Within HSE06, Ag2SiSSe2 in Cmc2_1 is found to have a calculated Eg of 1.85 eV.
Within LDA, ZrS2 in Fm-3m is found to have a calculated Eg of 0.00 eV. Experiment gives ZrS2 (1T, P-3m1) a band gap of 1.68 eV.
Within r2SCAN, MgO in Fm-3m is found to have a calculated Eg of 5.68 eV. As measured, it has a band gap of 7.7 eV (direct, optical).
Within HSE06, Pd2NbTa in Pccm (2/2 SL) is found to have a calculated Eg of 0.00 eV.
VZn2S4 in I-4 was studied in WC, where its calculated Eg equals 0.00 eV.
Pd2Ag4SrBa in Amm2 (1/1 SL) was studied in PBEsol, where its calculated Eg equals 0.00 eV.
Within r2SCAN, Sn2Mg2Sr in I4/mmm is found to have a calculated Eg of 0.00 eV.
BiSnNi4Sb2 in Pmm2 (1/1 SL) was studied in r2SCAN, where its calculated Eg equals 0.00 eV.
Ru3WTa4 in P4/mmm was studied in r2SCAN+SOC, where its calculated Eg equals 0.00 eV.
Ga4AsPSb2 in R-3m (2/2 SL) was studied in r2SCAN-L, where its calculated Eg equals 0.00 eV.
L10 NiCo in P4/mmm (1/1 SL) was studied in r2SCAN, where its calculated Eg equals 0.00 eV.
Within PBEsol, Ni2Pt4Zr3Hf3 in P-1 (2/2 SL) is found to have a calculated Eg of 0.00 eV.
GeSe2 in I-42d was studied in HSE06, where its calculated Eg equals 2.58 eV. Measurements on GeSe2 (P21/c) find a band gap of 2.74 eV (at an unstated temperature).
Within r2SCAN, Ni2CuAl3 in Cmmm is found to have a calculated Eg of 0.00 eV.
Al2Te3 in I4_1md was studied in WC, where its calculated Eg equals 1.78 eV. In the lab, Al2Te3 (phase not stated) shows a band gap of 2.4 eV.
Within HSE06, TlNb3 in Pm-3n is found to have a calculated Eg of 0.00 eV. Measurements on it find a band gap of 0 eV (A15, a metal, no gap).